{"formula": "AlGa2NO7", "sg": "Cm", "xc": "DFT-PBEsol", "computed smallest direct gap [eV]": 2.798}
{"formula": "Ga2Al2PAs3", "sg": "Fmm2", "case": "-0.75% biaxial strain in the (001) plane", "xc": "hybrid DFT (HSE06)", "computed smallest direct gap [eV]": 2.135}
{"formula": "BeCd4S5", "sg": "I-4", "xc": "N12", "computed smallest direct gap [eV]": 1.771}
{"formula": "GaPSSe3", "sg": "P1", "case": "+1.5% biaxial strain in the (001) plane", "xc": "DFT (r2SCAN)", "computed smallest direct gap [eV]": 2.288}
{"formula": "BaSi6N8O", "sg": "Imm2", "xc": "hybrid DFT (HSE06)", "computed smallest direct gap [eV]": 5.650}
{"formula": "CsH2I", "sg": "Pmmn", "xc": "DD-r²SCANH", "computed smallest direct gap [eV]": 7.142}
{"formula": "Sn6SiO8", "sg": "F-43m", "case": "at 10 GPa", "xc": "HISS", "computed smallest direct gap [eV]": 1.897}
{"formula": "GaAlS3", "sg": "Cc", "case": "+0.5% uniaxial strain along [001]", "xc": "DFT-PBEsol", "computed smallest direct gap [eV]": 2.161}
{"formula": "Mg2BeZnSe4", "sg": "I-42m", "xc": "hybrid DFT (HSE06)", "computed smallest direct gap [eV]": 3.287}
{"formula": "In2Al2PSb3", "sg": "R3m", "xc": "hybrid DFT (HSE06)", "computed smallest direct gap [eV]": 0.338, "hole mass (harmonic mean over directions) [m_e]": 0.146}
{"formula": "MgHgS2", "sg": "P3m1", "case": "+2.25% uniaxial strain along [1-100]", "xc": "hybrid DFT (HSE06)", "computed smallest direct gap [eV]": 1.445, "energy relative to the unstrained cell [meV/atom]": 2.056, "uniaxial stress, positive in tension [GPa]": 1.229}
{"formula": "Cd3Mg2Te5", "sg": "Imm2", "lab value": "Cd0.6Mg0.4Te (alloy, F-43m): band gap = 2.35 eV (film, 5 K)", "xc": "hybrid DFT (HSE06)", "computed smallest direct gap [eV]": 2.071}